First-principles data

formula  symmetry  system  functional  remark  result  observed
Na3VCl6 (sodium vanadium chloride)  C2, No. 5  -  hybrid DFT (HSE06)  -  average volume per atom 25.7 Å^3/atom  -
Mg4Zr4Ta2Mo6In2C9  C2/m, No. 12  -  DFT (r2SCAN)  -  elastic shear modulus 96 GPa; tensile modulus 237 GPa  -
Na26GaNb7O32  P1  -  DFT (r2SCAN)  -  crystallographic density D_x 3.80 g cm⁻³; E_hull (compound itself excluded from the hull) 49 meV per atom; atomisation energy per atom 4.80 eV per atom  -
Th2CF  R-3m, No. 166  -  r2SCAN+rVV10  -  elastic shear modulus 68 GPa; tensile modulus 173 GPa  -
Be26PdS27 (beryllium palladium sulfide)  F-43m, No. 216  -  DFT (r2SCAN)  the magnetic order is undecided  magnetic moment 0.04 μB per atom  -
CsIr4Al3Ge  P4/nmm  -  r2SCAN+rVV10  -  average volume per atom 17.8 Å^3/atom  -
Rb15Sc7Ir8O30 (rubidium scandium iridium oxide)  C2/m, No. 12  -  hybrid DFT (HSE06)  -  calculated smallest valence-to-conduction band separation at the same k-point 3.34 eV; calculated SOC-corrected band gap 3.31 eV; crystallographic density D_x 7.09 g cm⁻³; E_hull (compound itself excluded from the hull) 81 meV per atom  -
Na2NbSbO6  P21/c, No. 14  -  DFT (r2SCAN)  -  bulk modulus B 140 GPa  -
CsRu4GaAl2Ge  P4/nmm, No. 129  -  r2SCAN+rVV10  -  magnetic moment 0.00 μB per atom  -
Ni3Ga3Ge2 (nickel gallium germanide)  R-3m, No. 166  (10-14) surface plane, no spin  DFT (r2SCAN)  -  E_surf 1.14 J m-2  -
MgFe5V6O24 (magnesium iron vanadium oxide)  P-1, No. 2  element: O  r2SCAN+U  -  O vacancy formation energy E_vac at the surface -0.06 eV  -
ordered Ge0.5Si0.5  P-3m1, No. 164  (20-21) surface plane  DFT (r2SCAN)  -  E_surf 1.23 J m-2  -
TlLaW2O8  I-4  -  DFT (r2SCAN)  -  crystallographic density D_x 7.51 g cm⁻³; E_hull (compound itself excluded from the hull) 55 meV per atom; atomisation energy per atom 6.24 eV per atom  -
Nb5Si3  I4/mcm  -  DFT (r2SCAN)  -  E_form -0.69 eV per atom  formation enthalpy -452.2 kJ/mol
RaZn3O4 (radium zinc oxide)  P2/c, No. 13  -  r2SCAN+rVV10  -  crystallographic density D_x 6.60 g cm⁻³; E_hull (compound itself excluded from the hull) 67 meV per atom; atomisation energy per atom 4.14 eV per atom  -
LaCuAsO  P4/nmm, No. 129  -  DFT (r2SCAN)  -  average volume per atom 17.9 Å^3/atom  -
Zr5Pt2In4 intermetallic  Pnnm, No. 58  (010) surface plane  DFT (r2SCAN)  -  E_surf 1.53 J m-2  -
SiC  I4cm, No. 108  -  G₀W₀@r2SCAN  -  calculated difference between the direct and fundamental G0W0 band gaps without excitonic effects 0.40 eV  -
Zn2TlSb2 (zinc thallium antimonide)  I4cm, No. 108  -  r2SCAN+rVV10  -  E_form -0.02 eV per atom  -
CaAg3Zn2V2O12  Pn-3  -  DFT (r2SCAN)  -  E_form -1.56 eV per atom  -
CuIn5S8 (copper indium sulfide)  F-43m, No. 216  -  r2SCAN+rVV10  -  crystallographic density D_x 4.87 g cm⁻³; E_hull (compound itself excluded from the hull) -15 meV per atom; atomisation energy per atom 3.73 eV per atom  Cu0.5In2.5S4 (alloy, spinel, Fd-3m): density 4.85 g/cm³ (X-ray density)
Sn3O4F4  Pbcn, No. 60  -  a fit to the RPA's screening (on r2SCAN's bands)  -  inverse screening length 1.39 Å⁻¹  -
WMoSe2S2  P3m1, No. 156  -  r2SCAN+rVV10  -  bulk modulus B 56 GPa  -
Ti3Ru6AlSi2 (titanium ruthenium aluminum silicide)  Immm, No. 71  -  DFT (r2SCAN)  -  magnetic moment 0.00 μB per atom  -
K2Zr3Pd9P7 (potassium zirconium palladium phosphide)  P-6, No. 174  -  r2SCAN+rVV10  -  elastic shear modulus 60 GPa; tensile modulus 157 GPa  -
LuMgAlO4  Pnma  -  hybrid DFT (HSE06)  -  average volume per atom 9.9 Å^3/atom  -
PbLa7GaAl7O24  P1, No. 1  (112) surface plane  DFT (r2SCAN)  -  E_surf 1.46 J m-2  -
CsTa8Te12  P-1  -  vdW-DF-cx  -  γ (most stable face and termination) 0.12 J m-2  -
Y6Pd16In7 intermetallic  Fm-3m, No. 225  -  DFT (r2SCAN)  -  magnetic moment 0.00 μB per atom  -
La6Th2O8Te5  I4/mmm  -  DFT (r2SCAN)  -  fractional area of the dominant set of symmetry-equivalent faces on the Wulff polyhedron 85 %; equilibrium morphology flatness 10.56; particle elongation (Gibbs–Wulff construction) 1  -
BaCaSiO4  P3  -  an estimate of Ce³⁺'s light (PBEsol ΔSCF and a learned potential's force constants, scaled to measurement)  in a strongly distorted host  estimated Ce³⁺ 5d→4f emission energy 3.03 eV  -
CsAlTe2 (cesium aluminum telluride)  I-42d, No. 122  -  r2SCAN+rVV10  -  crystallographic density D_x 4.44 g cm⁻³; E_hull (compound itself excluded from the hull) 64 meV per atom; atomisation energy per atom 3.33 eV per atom  -